Compound & Space group & System & Theory & Remark & Result & measured \\
\hline
L12 Pt$_{3}$Pb & - & - & DFT-PBEsol & - & DOS within ~0.2 eV of E$_{F}$ 0.284 states/eV per atom; Fermi velocity averaged over the Fermi surface 3.047 10⁵ m/s; Voigt–Reuss–Hill shear modulus 51.68 GPa; aggregate Young's modulus Y (VRH) 143.0 GPa; elastic constant C$_{11}$ 255.2 GPa; elastic constant C$_{12}$ 180.6 GPa & - \\
hexagonal AlB$_{2}$N$_{3}$ & P$\bar{6}$m2, hexagonal & at 6 gigapascals & PBE+D3(BJ) & doubtful & relative volume change -13.02 % & - \\
orthorhombic Sr$_{3}$HfPb$_{2}$O$_{9}$ & Cmmm, orthorhombic & - & DFT-PBE & - & CBM effective mass 0.21 m_e & - \\
VSn$_{2}$PtS$_{8}$ & - & nanosheet & DFT-PBE & - & net magnetic moment μ 0.08 μB per atom & - \\
2-MnP$_{4}$ & P$\bar{1}$, triclinic & - & DFT-PBEsol & - & mean atomic volume 14.2 Å3/atom & volume = 14.61 Å³/atom (diffraction) \\
AgLi7O4 & P2/m & - & MACE-MPA-0 (machine-learned potential) & - & mean atomic volume 13.4 Å3/atom & - \\
hexagonal Be$_{3}$La$_{2}$P$_{4}$ & P$\bar{6}$m2, hexagonal & under biaxial strain of -0.75% in the (0001) plane & PET-OMAD-S (machine-learned potential) & - & mean atomic volume 21.5 Å3/atom & - \\
hexagonal In$_{2}$GaAlO$_{6}$ & P$\bar{6}$m2, hexagonal & - & DFT-PBEsol & - & low-frequency dielectric constant 11.4 & - \\
Hf6TaNbC8 & C2/m & -4.5% biaxial strain in the (001) plane, other dimensions held & DFT-r2SCAN & doubtful & E$_{strained}$ − E$_{unstrained}$ 115.5 meV atom⁻¹ & - \\
cubic MgZnSc$_{4}$N$_{4}$F$_{4}$ & F$\bar{4}$3m, cubic & - & DFT-PBE & - & a 9.063 Å; density 3.583 g/cm^3; nearest-neighbor distance averaged over all atoms 2.058 Å & - \\
tetragonal Co$_{2}$NiSi$_{6}$ & I4/mmm, tetragonal & under biaxial strain of +2% in the (001) plane & DFT-PBE & - & DOS within ~0.2 eV of E$_{F}$ 0.248 states/eV per atom & - \\
Ti2Ni2GeSi3 & Pm & +2% uniaxial strain along [100], other dimensions held & DFT-PBE & - & DOS within ~0.2 eV of E$_{F}$ 0.634 states/eV per atom; E$_{strained}$ − E$_{unstrained}$ 4.004 meV atom⁻¹; applied uniaxial stress (σ > 0 for tension) 4.643 GPa & - \\
hexagonal TaW$_{4}$C$_{5}$ & P$\bar{6}$m2, hexagonal & under biaxial strain of +1.5% in the (0001) plane & DFT-PBEsol & - & a 2.966 Å; c-axis lattice parameter 14.12 Å; density 15.07 g/cm^3; nearest-neighbor distance averaged over all atoms 2.205 Å; min. W–1NN distance 2.185 Å; longest W bond length in the first coordination shell 2.224 Å & - \\
monoclinic MgZn$_{2}$O$_{3}$ & Cm, monoclinic & under biaxial strain of +0.8% in the (001) plane & rigid-ion Morse (force field) & - & mean atomic volume 11.8 Å3/atom & - \\
GeSi4C & Imm2 & +2% uniaxial strain along [001], other dimensions held & DFT (LDA) & - & computed band gap 0.00 eV & - \\
trigonal WMoS$_{3}$Se & P3m1, trigonal & +1.6% biaxial strain in (0001), no Poisson relaxation & DFT (LDA) & - & E$_{strained}$ − E$_{unstrained}$ 7.450 meV atom⁻¹; average in-plane stress (tensile positive) 4.426 GPa & - \\
monoclinic NbW$_{2}$PdSi$_{5}$ & Cm, monoclinic & - & DFT-PBEsol & - & computed band gap 0.00 eV & - \\
tetragonal Sn$_{2}$GeSiO$_{8}$ & I$\bar{4}$, tetragonal & +1.6% biaxial strain in (110), no Poisson relaxation & HSE06@PBE & - & computed E$_{g}$^dir 3.039 eV & - \\
orthorhombic LiNb$_{2}$O$_{5}$ & Cmmm, orthorhombic & - & DFT-PBEsol & - & mean atomic volume 12.0 Å3/atom & - \\
Zr2TaC & P63/mmc & - & DFT-PBE & doubtful: it includes the strain energy of another functional's geometry & formation enthalpy -0.30 eV per atom & - \\
hexagonal MnBi & P6$_{3}$/mmc, hexagonal & - & DFT-PBEsol & - & mean atomic volume 21.8 Å3/atom & volume = 24.50 Å³/atom (diffraction) \\
PbMn2GeO6 & P4mm & - & rev-vdW-DF2 & - & net magnetic moment μ 0.60 μB per atom & - \\
monoclinic Li$_{6}$Fe$_{5}$CoO$_{12}$ & C2/m, monoclinic & - & PBE+U & - & mean atomic volume 9.3 Å3/atom & - \\
monoclinic TaVO$_{5}$ & Cm, monoclinic & uniaxial [100] strain of +4.5%, laterally clamped & DFT-PBE & doubtful & CBM effective mass 4.35 m_e & - \\